An As-for-S substitution (As_{S}) (5-fold site) in SnSrS3 (space group Cmcm) (on 1 of 18 sublattice sites) was studied in hybrid DFT (HSE06), where its a-axis length equals 3.831 Å, its unit-cell edge length b equals 12.78 Å, its unit-cell edge length c equals 9.514 Å, its doped-site bond distance d_avg, averaged over the 2 nearest neighbours equals 2.666 Å and its ΔV/V (per-atom volumes) equals 1.469 %. Within DFT (PBEsol), AuInSSe (space group Cm) is found to have an a-axis length of 7.359 Å, a unit-cell edge length b of 4.245 Å, a unit-cell edge length c of 7.075 Å, a crystal density of 6.777 g/cm3, a ⟨d_NN⟩ of 2.533 Å and an average distance from Se to its 4 nearest neighbors of 2.502 Å. A P-for-Te substitution (P_{Te}) (site 4 of 4) in Zn7HgS4Te4 (space group P3m1) (on 1 of 12 sublattice sites) was studied in DFT (r2SCAN), where its a-axis length equals 4.063 Å, its unit-cell edge length c equals 27.12 Å, its doped-site bond distance d_avg, averaged over the 4 nearest neighbours equals 2.295 Å and its ΔV/V (per-atom volumes) equals -1.866 %. Within DFT (r2SCAN), ZnIrSr2 (space group R3m) is found to have an a-axis length of 4.342 Å, a unit-cell edge length c of 23.97 Å, a crystal density of 5.511 g/cm3, a ⟨d_NN⟩ of 2.850 Å and a minimum nearest-neighbour distance of 2.507 Å. Ni4Ti3Ge2Si2 (space group C2/m) was studied in DFT (r2SCAN), where its a-axis length equals 7.348 Å, its unit-cell edge length b equals 12.28 Å and its unit-cell edge length c equals 3.729 Å. Within DFT (r2SCAN), In substituting for Pd in TiPdSi (space group Pnma) (1 in 16) is found to have an a-axis length of 6.347 Å, a unit-cell edge length b of 3.782 Å, a unit-cell edge length c of 7.423 Å, a doped-site bond distance d_avg, averaged over the 12 nearest neighbours of 2.817 Å and a ΔV/V (per-atom volumes) of 1.053 %. Within DFT (PBEsol), a Cl-for-O substitution (Cl_{O}) in BiY2O2 (space group I4/mmm) (on 1 of 10 sublattice sites) is found to have an a-axis length of 3.897 Å, a unit-cell edge length c of 13.18 Å, a doped-site bond distance d_avg, averaged over the 4 nearest neighbours of 2.540 Å and a ΔV/V (per-atom volumes) of 1.981 %. A Ni-for-Zn substitution (Ni_{Zn}) in ZnAu2Pt (space group P4mm) (on 1 of 8 sublattice sites) was studied in DFT (r2SCAN), where its a-axis length equals 2.890 Å, its unit-cell edge length c equals 7.567 Å, its doped-site bond distance d_avg, averaged over the 12 nearest neighbours equals 2.715 Å and its ΔV/V (per-atom volumes) equals -0.600 %. Within DFT (PBEsol), Sb substituting for Si in Gd2SiO5 (space group P21/c) (1 in 4) is found to have an a-axis length of 9.335 Å, a unit-cell edge length b of 6.951 Å, a unit-cell edge length c of 6.757 Å, a doped-site bond distance d_avg, averaged over the 4 nearest neighbours of 1.978 Å and a ΔV/V (per-atom volumes) of 4.064 %. Within DFT (r2SCAN), Pt2SrO6 (space group P-31m) is found to have an a-axis length of 5.271 Å and a unit-cell edge length c of 5.299 Å. Zr2Pt3NiSi4 (space group P-4m2) was studied in DFT (r2SCAN), where its a-axis length equals 3.835 Å and its unit-cell edge length c equals 10.59 Å. WNbS3Te (space group Pmm2) was studied in r2SCAN+rVV10, where its a-axis length equals 3.353 Å, its unit-cell edge length b equals 12.88 Å and its unit-cell edge length c equals 5.794 Å. Within DFT (r2SCAN), LaAuS2 (space group Pbcm) is found to have an a-axis length of 6.343 Å, a unit-cell edge length b of 7.390 Å and a unit-cell edge length c of 7.868 Å. Within DFT (PBEsol), Ta substituting for Np (next to 4 O and 2 S) in Np4SO3 (space group Pm-3m) (6.25% Ta) is found to have an a-axis length of 4.960 Å, a doped-site bond distance d_avg, averaged over the 6 nearest neighbours of 2.537 Å and a ΔV/V (per-atom volumes) of -0.108 %. Within DFT (r2SCAN), a Fe-for-Co substitution (Fe_{Co}) in Ga5CoY (space group P4/mmm) (on 1 of 4 sublattice sites) is found to have an a-axis length of 4.183 Å, a unit-cell edge length c of 6.774 Å, a doped-site bond distance d_avg, averaged over the 8 nearest neighbours of 2.438 Å and a ΔV/V (per-atom volumes) of 0.223 %. Within hybrid DFT (HSE06), LaB3O6 (space group C2/c) is found to have an a-axis length of 9.973 Å, a unit-cell edge length b of 8.169 Å and a unit-cell edge length c of 6.535 Å. As measured, it has b = 8.172 Å (structure refinement in I2/c, on the paper's own axes).